Calculated properties

Al2NP (space group P3m1) (+2.4% uniaxial strain along [1-100]) was studied in DFT (PBE), where its ΔE vs. the undeformed cell equals 4.047 meV per atom and its σ (uniaxial, tension positive) equals 3.608 GPa.

Within DFT-LDA, the scandium tantalum cadmium arsenide ScTaCd2As2 (space group F222) is found to have a formation enthalpy of -0.15 eV per atom.

Within GW (G₀W₀@LDA), the indium aluminum phosphide InAl2P3 (space group P3m1) is found to have a calculated E_g (direct) of 2.304 eV.

Within r2SCAN meta-GGA, the tantalum zirconium carbide Ta3ZrC4 (space group Cmmm) is found to have a formation enthalpy of -0.83 eV per atom.

Within MACE-MPA-0 (machine-learned potential), the cadmium zirconium titanium oxide Cd2ZrTiO6 (space group P4/mmm) is found to have a softest optical mode frequency at q = 0 (negative if unstable) of -224.5 cm^-1.

Within PET-OMat-S+D3(BJ) (machine-learned potential), the cadmium manganese sulfide CdMnS2 (space group Cm) (uniaxial [100] strain of +1.6%) is found to have a cell volume per atom of 23.2 Å^3/atom.

Within PET-OMat-S (machine-learned potential), Ca3AsBi (space group Pm-3m) is found to have a softest optical mode frequency at q = 0 (negative if unstable) of -34.53 cm^-1.

the manganese cadmium oxide Mn3Cd3O8 (space group C2/m) ([010] axis strained by +1.5%, remaining dimensions unchanged) was studied in DFT (PBEsol), where its magnetic moment equals 0.76 μB/atom.

Within DFT (PBEsol), lanthanum niobate (space group P-4m2) is found to have a formation enthalpy of -2.88 eV per atom.

Within DFT (PBEsol), Pb4PtO6 (space group R-3c) is found to have an effective mass of electrons of 0.39 m_0.

4H-zinc sulfide (P63mc (form 1) before relaxation) was studied in Stillinger-Weber (force field), where its cell volume per atom equals 19.7 Å^3/atom. Measurements on it find a volume of 19.81 Å³/atom (4-layer polytype, diffraction).

Within DFT (PBE), the Li-Rh-Al compound LiRhAl2 (space group Fm-3m) is found to have a calculated density of 4.954 g/cm^3, a mean nearest-neighbour (NN) spacing of 2.613 Å, a lattice parameter a of 6.033 Å and an Al-site bond length averaged over the 8 nearest neighbours of 2.613 Å. In experiments on it, a = 5.977 Å (diffraction).